Simulation summary

| Crystal | Space group | System | Method | Remark | Result | experiment |
|---|---|---|---|---|---|---|
| Sr4ZrPb3O12 | P-1 | -0.8% biaxial strain in the (010) plane | r²SCAN | - | theoretical smallest direct gap 1.756 eV | - |
| RuGa2 | Fddd | - | r²SCAN | - | theoretical smallest direct gap 1.133 eV | - |
| Na3AsSe4 | I-43m | on the lattice of Na3PSe4 | ωB97X | - | theoretical smallest direct gap 6.239 eV | - |
| BiInS$_{3}$ | P2$_{1}$/m, monoclinic | - | r2SCAN+D4+SOC | - | theoretical smallest direct gap 1.286 eV | BiInS3 (Pnma): band gap 1.3 eV (film, 500 nm, optical absorption) |
| Cu$_{2}$InTe$_{4}$Y | P2/m, monoclinic | - | evGW0@r2SCAN | - | theoretical smallest direct gap 0.302 eV | - |
| O$_{6}$V$_{2}$Zn | C2, monoclinic | - | N12-SX | - | theoretical smallest direct gap 4.155 eV | O6V2Zn (C2/m): smallest direct gap 2.6 eV (powder, diffuse reflectance) |
| SiC | I212121 | -0.5% biaxial strain in the (001) plane | HSE06 | - | theoretical smallest direct gap 0.168 eV | unstrained SiC (3C, F-43m): smallest direct gap 6.0 eV (298 K) |
| Cd3S2Se | Imm2 | - | evGW0@PBEsol | - | theoretical smallest direct gap 1.691 eV | - |
| MgO$_{6}$Sc$_{2}$Sn | R3, rhombohedral | - | AM05 | - | theoretical smallest direct gap 3.912 eV | - |
| GaIn$_{2}$Se$_{2}$Te | P3m1, trigonal | ε = +1.6% along [11-20], all other strain components zero | LDA | - | theoretical smallest direct gap 0.194 eV | - |
| AuBr3 | P-1 | - | HSE06+D3 | - | theoretical smallest direct gap 1.901 eV | - |
| LiNaO$_{4}$SiSr | I-4, tetragonal | biaxially strained by -1% in the (001) plane | GW (G0W0@PBE) | - | theoretical smallest direct gap 7.480 eV | - |
| B3 BeTe | - | biaxially strained by +0.5% in the (111) plane | HSE06 | - | theoretical smallest direct gap 4.447 eV | unstrained BeTe (zinc blende, F-43m): smallest direct gap 4.1 eV (300 K, optical reflection) |
| As$_{2}$Na$_{2}$Th | P-3m1, trigonal | +2.4% equibiaxial strain in (11-20), other strain components zero | HSE06 | - | theoretical smallest direct gap 2.074 eV; energy relative to the unstrained cell 9.233 meV/atom; mean in-plane stress, positive in tension 2.187 GPa | - |
| CMgN$_{2}$ | R-3m, rhombohedral | - | HSE06 | - | theoretical smallest direct gap 5.873 eV | - |
| B$_{3}$InN$_{4}$ | P-43m, cubic | pressurized to 12 GPa | TASK | - | theoretical smallest direct gap 4.548 eV | - |
| GaIn$_{5}$N$_{6}$ | P31m, trigonal | - | HSE06 | - | theoretical smallest direct gap 1.008 eV | - |
| TiSi2C3 | P3m1 | at 10 GPa | HSE06 | - | theoretical smallest direct gap 2.017 eV | - |
| BC$_{4}$CuN$_{4}$ | P-43m, cubic | biaxially strained by -1.6% in the (001) plane | evGW@r2SCAN | - | theoretical smallest direct gap 6.456 eV | - |
| Ge$_{4}$Si$_{3}$Sn | Pm, monoclinic | - | HSEsol | - | theoretical smallest direct gap 0.963 eV | - |
| CsLiSe$_{2}$Zn | I-4m2, tetragonal | - | PBEsol | - | theoretical smallest direct gap 1.960 eV | - |
| ilmenite-type O$_{3}$SnZn | - | +2.4% [0001] uniaxial strain | HISS | - | theoretical smallest direct gap 4.670 eV; energy relative to the unstrained cell 3.989 meV/atom; uniaxial stress, positive in tension 4.732 GPa | unstrained O3SnZn (R-3): optical gap 3.7 eV (at an unstated temperature, by optical absorption) |
| Mg$_{2}$S$_{4}$Th | Cmmm, orthorhombic | - | PBEsol | - | theoretical smallest direct gap 2.278 eV | - |
| HfS$_{4}$Si | I4$_{1}$/amd, tetragonal | - | BEEF-vdW | - | theoretical smallest direct gap 1.931 eV | - |
| AsIn$_{4}$PSb$_{2}$ | Cm, monoclinic | shear strain of +2.4% between the [010] and [100] directions | r2SCAN+SOC | doubtful: the gap is so narrow that the bands may be crossed or inverted | theoretical smallest direct gap 0.045 eV | - |
| PS$_{2}$Sc | Cm, monoclinic | - | HSE06 | - | theoretical smallest direct gap 1.947 eV; hole mass (harmonic mean over directions) 0.946 m_e | - |
| HfS$_{4}$Se$_{2}$Sn$_{2}$ | Cm, monoclinic | - | LDA | - | theoretical smallest direct gap 0.595 eV | - |
| 2H-CuO$_{2}$Sc | P6$_{3}$/mmc, hexagonal | shear strain of +2.25% between the [0001] and [11-20] directions | r²SCAN | - | theoretical smallest direct gap 2.623 eV | unstrained CuO2Sc (3-layer polytype, R-3m): optical gap 3.88 eV (powder, UV-vis absorption spectra) |
| Bi$_{2}$O$_{2}$Se | I4/mmm, tetragonal | shear strain of +3% between the [001] and [110] directions | PBEsol | - | theoretical smallest direct gap 1.434 eV | - |
| MgO$_{8}$Zn$_{7}$ | P3m1, trigonal | +3% equibiaxial strain in (0001), other strain components zero | HSE06 | - | theoretical smallest direct gap 2.696 eV | - |
| AsCl$_{6}$K$_{2}$Tl | R3, rhombohedral | +1.6% equibiaxial strain in (11-20), other strain components zero | HSE06 | doubtful: the cells may differ in a second way, such as a distortion that only some of them made, so their differences needn't come from the stated change | theoretical smallest direct gap 3.300 eV | - |
| LiPSr | P-6m2, hexagonal | - | HSE06 | - | theoretical smallest direct gap 1.794 eV | - |